Q: What does r2SCAN meta-GGA give for PdCr$_{2}$ (P4/nmm, no. 129) (pressure: 2 GPa) (remark: without LO-TO splitting)?
A: The highest phonon wavenumber at q = 0 (without LO–TO splitting) is 377 cm⁻¹.

Q: What does DFT (PBEsol) give for Zr$_{4}$N$_{2}$AsSb (P$\bar{6}$m2, no. 187) (remark: without LO-TO splitting)?
A: The highest phonon wavenumber at q = 0 (without LO–TO splitting) is 487 cm⁻¹.

Q: What does PET-OMAD-S (machine-learned potential) give for SnCdPAs (I2$_{1}$2$_{1}$2$_{1}$, no. 24) (remark: without LO-TO splitting)?
A: The highest phonon wavenumber at q = 0 (without LO–TO splitting) is 321 cm⁻¹.

Q: What does rVV10 give for ordered ZrS0.5Se0.5Te (P3m1, trigonal) (-1% uniaxial strain along [11-20]) (remark: without LO-TO splitting)?
A: The highest phonon wavenumber at q = 0 (without LO–TO splitting) is 276 cm⁻¹.

Task: estimate the r2SCAN meta-GGA result for La4NiIn3 (Pmm2) (remark: without LO-TO splitting).
Answer: highest phonon wavenumber at q = 0 (without LO–TO splitting) 156 cm⁻¹

Task: estimate the HSE06 hybrid DFT result for PdTiHf (P4/nmm, no. 129) (cell parameters taken from HfTiCu) (remark: without LO-TO splitting).
Answer: highest phonon wavenumber at q = 0 (without LO–TO splitting) 322 cm⁻¹

Q: What does DFT (PBEsol) give for CrAl (Cmcm) (remark: without LO-TO splitting)?
A: The highest phonon wavenumber at q = 0 (without LO–TO splitting) is 448 cm⁻¹.

Q: What does r2SCAN meta-GGA give for SrBaB$_{2}$O$_{5}$ (P1, no. 1) (remark: without LO-TO splitting)?
A: The highest phonon wavenumber at q = 0 (without LO–TO splitting) is 1367 cm⁻¹.

Q: What does PET-OMAD-S (machine-learned potential) give for SnCu$_{3}$ (P6$_{3}$/mmc, no. 194) (remark: without LO-TO splitting)?
A: The highest phonon wavenumber at q = 0 (without LO–TO splitting) is 215 cm⁻¹.

Q: What does SevenNet-l3i5 (machine-learned potential) give for IrRuSrSe$_{6}$ (P312, no. 149) (remark: without LO-TO splitting)?
A: The highest phonon wavenumber at q = 0 (without LO–TO splitting) is 214 cm⁻¹.

Q: What does HSE06 hybrid DFT give for Cd4HgS2Se3 (R3m) (remark: without LO-TO splitting)?
A: The highest phonon wavenumber at q = 0 (without LO–TO splitting) is 287 cm⁻¹.

Q: What does r2SCAN meta-GGA give for Pb$_{8}$SSe$_{6}$Te (Cmmm, no. 65) (remark: without LO-TO splitting)?
A: The highest phonon wavenumber at q = 0 (without LO–TO splitting) is 172 cm⁻¹.

Q: What does HSE06 hybrid DFT give for β-bismuth tetratitanate (+1% strain applied along the [010] axis) (remark: without LO-TO splitting)?
A: The highest phonon wavenumber at q = 0 (without LO–TO splitting) is 917 cm⁻¹.

Q: What does EAM (force field) give for Co2Pt2CuAl (P4mm) (remark: doubtful: it relaxed to a cell whose proportions differ from the given one's by over 8%; without LO-TO splitting)?
A: The highest phonon wavenumber at q = 0 (without LO–TO splitting) is 284 cm⁻¹.

Q: What does r2SCAN meta-GGA give for monoclinic Na2CaSnSTe3 (Cm, no. 8) (remark: without LO-TO splitting)?
A: The highest phonon wavenumber at q = 0 (without LO–TO splitting) is 315 cm⁻¹.

Task: estimate the PET-OMAD-S (machine-learned potential) result for CsSbO2 (C2/c) (remark: without LO-TO splitting).
Answer: highest phonon wavenumber at q = 0 (without LO–TO splitting) 593 cm⁻¹

Q: What does DFT-LDA give for AlGaNP (P3m1, no. 156) (remark: without LO-TO splitting)?
A: The highest phonon wavenumber at q = 0 (without LO–TO splitting) is 672 cm⁻¹.

Q: What does HSE06+D3(BJ) give for 3R-niobium disulfide (R3m, no. 160) (strained +0.75% in shear between [11$\bar{2}$0] and [1$\bar{1}$00]) (remark: without LO-TO splitting)?
A: The highest phonon wavenumber at q = 0 (without LO–TO splitting) is 411 cm⁻¹.
Experiment gives unstrained NbS2 (3-layer polytype, R3m) a highest zone-centre phonon of 450 cm⁻¹ (Raman spectroscopy).

Task: estimate the DFT (PBEsol) result for FeTa$_{5}$ (P4/mmm, no. 123) (remark: without LO-TO splitting).
Answer: highest phonon wavenumber at q = 0 (without LO–TO splitting) 230 cm⁻¹

Q: What does DFT (PBEsol) give for AuRaSeF (P4/nmm, no. 129) (remark: without LO-TO splitting)?
A: The highest phonon wavenumber at q = 0 (without LO–TO splitting) is 244 cm⁻¹.

Task: estimate the DFT (PBEsol) result for ScO$_{2}$ (scandium dioxide) (C2/m, no. 12) (ε = +3% along [100], all other strain components zero) (remark: without LO-TO splitting).
Answer: highest phonon wavenumber at q = 0 (without LO–TO splitting) 913 cm⁻¹

Q: What does Stillinger-Weber (force field) give for Zn$_{3}$Hg$_{4}$Se$_{2}$Te$_{5}$ (R3m, no. 160) ((11$\bar{2}$0)-plane biaxial strain: +2.4%, cell clamped out of plane) (remark: without LO-TO splitting)?
A: The highest phonon wavenumber at q = 0 (without LO–TO splitting) is 280 cm⁻¹.

Q: What does PET-OMAD-S (machine-learned potential) give for In$_{4}$NP$_{3}$ (R3m, no. 160) ((0001)-plane biaxial strain: +3%, cell clamped out of plane) (remark: without LO-TO splitting)?
A: The highest phonon wavenumber at q = 0 (without LO–TO splitting) is 486 cm⁻¹.

Task: estimate the DFT (PBEsol) result for SnRbP (R3m, no. 160) (remark: without LO-TO splitting).
Answer: highest phonon wavenumber at q = 0 (without LO–TO splitting) 295 cm⁻¹